{"compound": "Zr6NbN7", "space_group": "R-3m", "system": "-1.5% biaxial strain in the (0001) plane", "method": "PBEsol", "volume [Å³/atom]": 11}
{"compound": "Li2TaNbO6", "space_group": "R3", "method": "PET-OMAD-S (machine-learned potential)", "volume [Å³/atom]": 11}
{"compound": "MgZnO2", "space_group": "C2/m", "system": "at 10 GPa", "method": "r2SCAN+D3(BJ)-ATM", "volume [Å³/atom]": 9}
{"compound": "Ag2H2PCl", "space_group": "Amm2", "system": "at 12 GPa", "method": "PBE+D3(BJ)", "volume [Å³/atom]": 12}
{"compound": "SnSi3C2Ge2", "space_group": "Pmm2", "system": "+3% biaxial strain in the (001) plane", "method": "GFN1-xTB (tight binding)", "remark": "doubtful: it relaxed to a cell whose proportions differ from the given one's by over 8%", "volume [Å³/atom]": 17}
{"compound": "TaNbV2N4", "space_group": "Pm", "system": "+0.75% uniaxial strain along [100]", "method": "PBE", "volume [Å³/atom]": 10}
{"compound": "HfZr3N4", "space_group": "C2/m", "system": "+2.4% uniaxial strain along [010]", "method": "r2SCAN", "volume [Å³/atom]": 12}
{"compound": "TiCrCo4", "space_group": "F-43m", "system": "-0.75% biaxial strain in the (001) plane", "method": "PBE", "volume [Å³/atom]": 12}
{"compound": "germanium-IV", "method": "PBEsol", "volume [Å³/atom]": 22, "observed": "Ge (Fd-3m): volume 22.64 Å³/atom (298 K, diffraction)"}
{"compound": "Bi2MnAlO6", "space_group": "P4/mmm", "system": "at 8 GPa", "method": "PET-OMat-S (machine-learned potential)", "volume [Å³/atom]": 11}
{"compound": "barium metaplumbate", "space_group": "P63/mmc", "method": "PBE", "volume [Å³/atom]": 18, "observed": "BaPbO3 (C2/m): volume 15.47 Å³/atom (diffraction)"}
{"compound": "Ga2AlB2N5", "space_group": "Imm2", "system": "-1.2% biaxial strain in the (001) plane", "method": "rVV10", "volume [Å³/atom]": 9}